DFT results

[SevenNet-0 (machine-learned potential)] rhombohedral ordered Ga₀.₅Al₀.₅N (R3m) (remark: without LO-TO splitting): highest phonon wavenumber at q = 0 (without LO–TO splitting) = 670 cm⁻¹
[PET-MAD-S 1.6 (machine-learned potential)] orthorhombic InZn₈Y₂Na (Pmm2) (remark: without LO-TO splitting): highest phonon wavenumber at q = 0 (without LO–TO splitting) = 239 cm⁻¹
[EAM (force field)] FeCo2Pt (P2/m) (remark: without LO-TO splitting): highest phonon wavenumber at q = 0 (without LO–TO splitting) = 279 cm⁻¹
[DFT-PBE] Ni2HgSi (P4/mmm), at 4 GPa (remark: without LO-TO splitting): highest phonon wavenumber at q = 0 (without LO–TO splitting) = 324 cm⁻¹
[SevenNet-0 (machine-learned potential)] tetragonal CdCu₂GeO₄ (I4mm) (remark: without LO-TO splitting): highest phonon wavenumber at q = 0 (without LO–TO splitting) = 518 cm⁻¹
[DFT (LDA)] tetragonal ordered Mg₀.₅Zn₀.₅O (P4̄m2), (100) plane strained biaxially by +1.2% (remark: doubtful; without LO-TO splitting): highest phonon wavenumber at q = 0 (without LO–TO splitting) = 544 cm⁻¹
[PET-OMAD-S (machine-learned potential)] orthorhombic ordered Cd₀.₂₅Hg₀.₇₅S₀.₂₅Te₀.₇₅ (Pmm2) (remark: without LO-TO splitting): highest phonon wavenumber at q = 0 (without LO–TO splitting) = 233 cm⁻¹
[PBE+D3(BJ)] rhombohedral Bi₂Se₃, +1.6% (0001) biaxial strain, out-of-plane dimension fixed (remark: without LO-TO splitting): highest phonon wavenumber at q = 0 (without LO–TO splitting) = 172 cm⁻¹ [measured: unstrained Bi2Se3 (R-3m): highest zone-centre phonon 174.5 cm⁻¹ (single crystal, Raman scattering)]
[CHGNet 0.3.0 (machine-learned potential)] 2H-LiNbS2 (P63/mmc), -3.6% uniaxial strain along [11-20], other dimensions held (remark: without LO-TO splitting): highest phonon wavenumber at q = 0 (without LO–TO splitting) = 377 cm⁻¹
[PET-OMat-S (machine-learned potential)] orthorhombic TiTaSi₂ (Cmmm), -3% (001) biaxial strain, out-of-plane dimension fixed (remark: without LO-TO splitting): highest phonon wavenumber at q = 0 (without LO–TO splitting) = 412 cm⁻¹
[SevenNet-0 (machine-learned potential)] RuNiAgAl (F-43m) (remark: without LO-TO splitting): highest phonon wavenumber at q = 0 (without LO–TO splitting) = 213 cm⁻¹
[revPBE] layered hexagonal ScN (remark: without LO-TO splitting): highest phonon wavenumber at q = 0 (without LO–TO splitting) = 493 cm⁻¹ [measured: ScN (Fm-3m): highest zone-centre phonon 340.7 cm⁻¹ (film, spectroscopic ellipsometry)]
[PET-OMat-S+D3(BJ) (machine-learned potential)] hexagonal AlBNP (P6̄m2), +1.5% (0001) biaxial strain, out-of-plane dimension fixed (remark: without LO-TO splitting): highest phonon wavenumber at q = 0 (without LO–TO splitting) = 978 cm⁻¹
[DFT-r2SCAN] alpha-quartz SiO₂ (P3₂21) (remark: without LO-TO splitting): highest phonon wavenumber at q = 0 (without LO–TO splitting) = 1163 cm⁻¹ [measured: highest zone-centre phonon 1157 cm⁻¹ (1.5 K, infrared reflectivity fit)]
[PET-OMat-S (machine-learned potential)] trigonal CaMn₂SbBi (P3m1) (remark: without LO-TO splitting): highest phonon wavenumber at q = 0 (without LO–TO splitting) = 190 cm⁻¹
[revPBE] NbTe₂, ultrathin sheet (remark: without LO-TO splitting): highest phonon wavenumber at q = 0 (without LO–TO splitting) = 261 cm⁻¹
[PET-OMat-S (machine-learned potential)] orthorhombic ordered Ga₀.₇₅Al₀.₂₅As (Amm2), pressure: 6 GPa (remark: without LO-TO splitting): highest phonon wavenumber at q = 0 (without LO–TO splitting) = 384 cm⁻¹
[PET-OMAD-S (machine-learned potential)] Al4PAs2Sb (Pm), -2.25% biaxial strain in the (010) plane, other dimensions held (remark: without LO-TO splitting): highest phonon wavenumber at q = 0 (without LO–TO splitting) = 438 cm⁻¹
[CHGNet 0.3.0 (machine-learned potential)] cubic perovskite PbCsF₃ (remark: without LO-TO splitting): highest phonon wavenumber at q = 0 (without LO–TO splitting) = 112 cm⁻¹
[PET-MAD-S 1.6 (machine-learned potential)] wurtzite InAs (P6₃mc) (remark: without LO-TO splitting): highest phonon wavenumber at q = 0 (without LO–TO splitting) = 210 cm⁻¹ [measured: InAs (P63mc): highest zone-centre phonon 217.2 cm⁻¹ (nanostructure, 78 K, Raman scattering)]
[PET-MAD-S 1.6 (machine-learned potential)] monoclinic ordered Ge₂.₅Sn₀.₅N₄ (Pm) (remark: without LO-TO splitting): highest phonon wavenumber at q = 0 (without LO–TO splitting) = 935 cm⁻¹
[DFT-r2SCAN] hexagonal ZrN (P6₃/mmc) (remark: without LO-TO splitting): highest phonon wavenumber at q = 0 (without LO–TO splitting) = 623 cm⁻¹
[SevenNet-0 (machine-learned potential)] trigonal GaScCu₂O₄ (P3̄m1) (remark: without LO-TO splitting): highest phonon wavenumber at q = 0 (without LO–TO splitting) = 702 cm⁻¹
[PET-MAD-S 1.6 (machine-learned potential)] SnI₂, ultrathin sheet (remark: without LO-TO splitting): highest phonon wavenumber at q = 0 (without LO–TO splitting) = 143 cm⁻¹